* hexagonal nickel(II) sulfide, -1% uniaxial strain along [1-100]: DFT (PBEsol) (remark: without LO-TO splitting) highest Γ-point phonon frequency 291 cm-1 [lab value: unstrained NiS (R3m): highest zone-centre phonon 370 cm⁻¹ (Raman)]
* CuPt-ordered Ga0.5Al0.5As, -2.25% uniaxial strain along [0001]: GFN1-xTB (tight binding) (remark: without LO-TO splitting) highest Γ-point phonon frequency 335 cm-1
* Al2CS (R3m): PET-OMAD-S (machine-learned potential) (remark: without LO-TO splitting) highest Γ-point phonon frequency 726 cm-1
* ordered W0.5Mo0.5S2 (P-6m2), -2% biaxial strain in the (0001) plane: PBE+D3(BJ) (remark: without LO-TO splitting) highest Γ-point phonon frequency 475 cm-1
* MgCd2Zn2Se5 (C2/m): MACE-MPA-0 (machine-learned potential) (remark: without LO-TO splitting) highest Γ-point phonon frequency 217 cm-1
* PbCdTe2 (Pmn21): PET-MAD-S 1.6 (machine-learned potential) (remark: without LO-TO splitting) highest Γ-point phonon frequency 125 cm-1
* cupric oxide (P4_2/mmc), +0.75% biaxial strain in the (001) plane: DFT (PBE) (remark: without LO-TO splitting) highest Γ-point phonon frequency 524 cm-1 [lab value: unstrained CuO (monoclinic tenorite, C2/c): highest zone-centre phonon 633.5 cm⁻¹ (powder, in situ Raman)]
* PbFCl (F-43m): DFT-LDA (remark: without LO-TO splitting) highest Γ-point phonon frequency 211 cm-1
* selenium (P3_121): r2SCAN meta-GGA (remark: doubtful: it relaxed to a cell whose proportions differ from the given one's by over 8%; without LO-TO splitting) highest Γ-point phonon frequency 245 cm-1 [lab value: highest zone-centre phonon 237 cm⁻¹ (Raman-active A1 mode)]
* SrCaTiSnO6 (Pmm2): r2SCAN meta-GGA (remark: without LO-TO splitting) highest Γ-point phonon frequency 824 cm-1
* silicon diselenide (I-42d): PBE+D3 (remark: without LO-TO splitting) highest Γ-point phonon frequency 436 cm-1 [lab value: SiSe2 (bulk chain structure of edge-sharing tetrahedra, Ibam): highest zone-centre phonon 515 cm⁻¹ (Raman)]
* Pd2Si (Fm-3m): DFT (PBEsol) (remark: without LO-TO splitting) highest Γ-point phonon frequency 325 cm-1